Simulation summary

YGeTaO6 (P-31c) by SevenNet-l3i5 (machine-learned potential) -> shear modulus (VRH average) 68.16 GPa, E_Hill 178.1 GPa, elastic stiffness coefficient c11 287.9 GPa, elastic stiffness coefficient c12 132.5 GPa, elastic stiffness coefficient c13 100.2 GPa, elastic stiffness coefficient c33 183.8 GPa
indium aluminum sulfide InAl₃S₄ (P6₃mc), +3% biaxial strain in the (0001) plane by r²SCAN+D3(BJ) -> ⟨σ∥⟩ (tension positive) 3.697 GPa
vanadium copper telluride VCuTe₂ (P2₁/m) by HSE06 hybrid DFT -> calculated electronic band gap 0.00 eV
intermetallic MgSnBi₂ (I4̄2d), at 6 GPa by revPBE0 -> calculated electronic band gap 0.86 eV
barium cobalt osmium oxide Ba₂CoOsO₆ (P4/mmm), P4/mmm order with 33% unlike pairs by GGA-PBEsol -> volume 12.6 Å³/atom
MnAl₂GeO₆ (R3) by r2SCAN meta-GGA -> bulk modulus B 222 GPa
intermetallic Pd₈In (I4/mmm) by r2SCAN meta-GGA -> volume 15.4 Å³/atom
strontium tantalum titanium oxide Sr₃Ta₂TiO₉ (P3̄m1) by r2SCAN meta-GGA -> volume 12.8 Å³/atom
rutile SnO₂, -0.75% biaxial strain in the (100) plane by r2SCAN meta-GGA -> volume 12.1 Å³/atom [measured: unstrained SnO2 (P42/mnm): volume = 11.91 Å³/atom (diffraction)]
intermetallic MnCo₅ (Cmmm) by PBEsol+DMFT -> maximum long-time d-shell magnetic moment in the paramagnetic phase 2.291 μB, largest instantaneous d-shell moment m_inst 2.908 μB
Sc3Au2Si4 (C2/m) by SevenNet-l3i5 (machine-learned potential) -> bulk modulus B 95 GPa
anticotunnite Mg₂Ge, -0.8% biaxial strain in the (001) plane by DFT-LDA -> density of states within about 0.4 eV of the Fermi energy 0.207 states/eV per atom, E_strain 1.018 meV per atom, ⟨σ∥⟩ (tension positive) -0.987 GPa
intermetallic V₃NbMn₂ (P4/mmm) by SevenNet-l3i5 (machine-learned potential) -> lowest q = 0 optical phonon frequency ν_opt (minus sign if imaginary) 99.20 cm-1
C₁₂H₈N₂Te₄ (P1̄), +1% biaxial strain in the (001) plane by MS0 -> calculated electronic band gap 0.00 eV
Ti3VCrN5 (R3m) by r2SCAN meta-GGA -> density of states within about 0.2 eV of the Fermi energy 0.459 states/eV per atom, spin polarization around the Fermi energy 15.25 %, largest on-site spin moment 2.408 μB
titanium iridium germanide TiIrGe (Pnma) by LAK (remark: doubtful: it includes the strain energy of another functional's geometry) -> ΔEf -0.77 eV per atom
cadmium tin telluride Cd₄SnTe₅ (R3̄m) by PET-OMat-S (machine-learned potential) -> volume 29.6 Å³/atom
B2ClBr5 (Pm), at 1 GPa by PET-MAD-S 1.6+D3(BJ) (machine-learned potential) -> volume 26.7 Å³/atom
lanthanum cobalt oxide La₃CoO (Pm3̄m) by MVS -> magnetic moment 0.29 μB/atom
BaPt2As (I-42d) by HSE06 hybrid DFT -> ΔEf -0.95 eV per atom
intermetallic Ag₄Au₅Zn (P2/m), -0.5% uniaxial strain along [100] by MGGAC -> density of states within about 0.2 eV of the Fermi energy 0.265 states/eV per atom
LaIrSbO₆ (P312), -4.5% biaxial strain in the (0001) plane by MACE-MPA-0 (machine-learned potential) -> E_strain 35.90 meV per atom, ⟨σ∥⟩ (tension positive) -9.310 GPa
NbMoRuCo (F-43m), +1.2% uniaxial strain along [111] by r2SCAN meta-GGA (remark: doubtful) -> E_strain 1.768 meV per atom, uniaxial stress (+ tensile, − compressive) 3.229 GPa
C₆HF₅O (Cc) by PBEsol0 -> calculated electronic band gap 4.98 eV